compound, symmetry, case, theory, remark, result, experiment
HgMg2Se4Zn, "I-42m, no. 121", (102) facet, r2SCAN+rVV10, -, surface energy 0.5 J/m2, -
cubic germanium(II) telluride, "Fm-3m, no. 225", -, "HSE06 with spin-orbit coupling where it matters, averaged at 300 K", -, mean hole mass in HSE06 0.04 mₑ, "GeTe (R3m): hole mass = 0.3 m_e (2e+20 carriers per cm³, density-of-states)"
NZr2, "P42/mnm, no. 136", -, "a learned potential, harmonic, on a structure that the potential relaxed and DFT didn't", -, "lowest optical phonon at Γ (negative if imaginary) by a learned potential 58 cm⁻¹; highest phonon at Γ without the LO shift by a learned potential 559 cm⁻¹; lowest phonon among the waves that double the cell (negative if imaginary) by a learned potential 100 cm⁻¹; most imaginary phonon (negative, or 0 if there is none) by a learned potential 0 cm⁻¹; top of the phonon spectrum by a learned potential 559 cm⁻¹; mean phonon frequency by a learned potential 292 cm⁻¹", -
As3Cu5O12, "C2/c, no. 15", temperature: 300, r2SCAN+U, -, share of the heat-carrying phonons' scattering that is by four-phonon collisions at 300 K by the Boltzmann equation in r2SCAN+U 18.4 %; free path beyond which half of the heat is carried at 300 K by the Boltzmann equation in r2SCAN+U 13.5 nm, -
Ga11O48Ti2V11, "P1, no. 1", -, r²SCAN, -, bulk modulus 168 GPa, -
Al18Fe7Si4W, "R3, no. 146", -, r²SCAN, -, volume 14 Å³/atom, -
GeMg2Ni3, "P63/mmc, no. 194", spin-orbit: if heavy, "phonons alone in r2SCAN, at 300 K", -, "phonon-limited resistivity at 300 K in r2SCAN, with any correction for spin-orbit coupling 13.47 μΩ cm; mean free path of electrons at 300 K in r2SCAN, with any correction for spin-orbit coupling 15.5 nm", -
In2Se5Ti, "C2/m, no. 12", -, r²SCAN, -, net moment 0.0 μB/atom, -
Ga4N5Zn, "I-4, no. 82", -, r²SCAN, -, bulk modulus 183 GPa, -
TiVC2, R-3m, -, anisotropic Eliashberg theory in PBEsol, -, superconducting temperature by anisotropic Eliashberg theory 3.2 K, -
Ge2InP, "Pmn21, no. 31", -, r2SCAN+rVV10, -, volume 24 Å³/atom, -
CsCuO, "Cmcm, no. 63", temperature: 300, Boltzmann equation in r2SCAN+U, -, "mean lattice thermal conductivity in r2SCAN+U at 300 K 1.36 W/(m K); lattice thermal conductivity in its worst direction at 300 K by the Boltzmann equation in r2SCAN+U 0.78 W/(m K); ratio of the best direction's lattice thermal conductivity to the worst's at 300 K by the Boltzmann equation in r2SCAN+U 2.82; mean width of the phonons, as a share of their frequency, at 300 K by the Boltzmann equation in r2SCAN+U 5.62 %; share of the lattice thermal conductivity that is tunnelling between modes at 300 K by the Boltzmann equation in r2SCAN+U 8.18 %", -
β″-Al3Mg, -, (100) facet, r²SCAN, -, surface energy 1.0 J/m2, -
Ag4WO5, I-4, temperature: 300, Boltzmann equation in r2SCAN+U, -, "mean width of the phonons, as a share of their frequency, at 300 K by the Boltzmann equation in r2SCAN+U 12.91 %", -
As3Cu2K3Si, "P-62m, no. 189", -, r2SCAN+rVV10, -, net moment 0.0 μB/atom, -
Cu3Co2AlO6, P-3m1, -, r2SCAN+U, -, computed least direct gap 2.49 eV, -
CdPdPt4Ra4, "C2/m, no. 12", -, linear response in r2SCAN, -, electron-phonon coupling λ in r2SCAN 0.14, -
CdK2S2SeSnTe, "Cm, no. 8", -, r2SCANh, -, net moment 0.0 μB/atom, -
zinc monosulfide, "P42/mnm, no. 136", temperature: 300, r²SCAN, -, lattice thermal conductivity along c at 300 K by the Boltzmann equation in r2SCAN 20.39 W/(m K), "ZnS (phase not stated): thermal conductivity = 0.27 W/(cm K), or 27 W/(m K) (300 K, pulse method)"
O12Sc2Sn3Te, "Cmmm, no. 65", -, r²SCAN, -, energy of formation -2.3 eV/atom, -
cubic cobaltous oxide, "Fm-3m, no. 225", -, r²SCAN, -, computed least direct gap 1.41 eV, -
Sc3AsSe, P21/m, -, r²SCAN, -, root-mean-square Fermi velocity 2.69 10⁵ m/s; plasma frequency along a 2.40 eV; plasma frequency along b 1.80 eV; plasma frequency along c 2.18 eV, -
As4CdMgZn2, "P21, no. 4", -, "HSE06, on the structure from r2SCAN, of the electrons alone, at long wavelengths", -, birefringence in HSE06 0.273; refractive index in HSE06 3.748, -
Fe3Ge3Mn2, "Cmcm, no. 63", -, r²SCAN, the magnetic order is undecided, largest atomic moment 2.89 μB; magnetisation 1.44 T; size of the spin polarisation at Fermi level 38 %; lead of parallel spins over the best other order 0.0 meV per magnetic atom, -
titanium disulphide, "Cmce, no. 64", "temperature: 600, bands: hse06, doping: 21", "Boltzmann transport at a constant relaxation time (r2SCAN's bands fitted to HSE06's, with spin-orbit coupling)", -, Seebeck coefficient with 10²¹ electrons per cm³ at 600 K from the bands alone -146 μV/K; conductivity mass with 10²¹ electrons per cm³ at 600 K 0.76 mₑ; complexity factor with 10²¹ electrons per cm³ at 600 K 7.5; peak power factor with electrons at 600 K for 10 fs 78.5 μW/(cm K²); peak power factor with electrons at 600 K for 10 fs along the best axis 129.1 μW/(cm K²); ratio of the best axis's peak power factor with electrons at 600 K to the worst axis's at that doping 47.4, -
Cd5Mg3Sb8, "P1, no. 1", (010) facet, r2SCAN+rVV10, -, surface energy 0.6 J/m2, -
ilmenite-type ZnGeO3, R-3, -, HSE06, -, computed least direct gap 4.64 eV; density 6.25 g/cm³; energy above competing phases 37 meV/atom, -
AsN3Zn2, "Cmc21, no. 36", carriers: electrons, "a model fitted to full electron-phonon transport (PBEsol, on bands fitted to HSE06's)", -, "best power factor with electrons, as a mean over directions, by a model fitted to full matrix elements 9.4 μW/(cm K²)", -
C15 Laves phase BaPd2, "Fd-3m, no. 227", -, r2SCAN+rVV10, -, net moment 0.0 μB/atom, -
O10P2SrV2, "Fdd2, no. 43", -, r2SCAN+U, the magnetic order is undecided, largest atomic moment 0.75 μB; magnetisation 0.14 T; lead of parallel spins over the best other order 0.0 meV per magnetic atom, "ordered moment = 0.9 μB (powder, for V, 1.8 K, saturation magnetization per V)"
HgCd2Ga2As2Se2S, Imm2, -, r²SCAN, -, volume 26 Å³/atom, -
V3BN, Pnma, -, r²SCAN, -, shear modulus 153 GPa; Young's modulus 389 GPa, -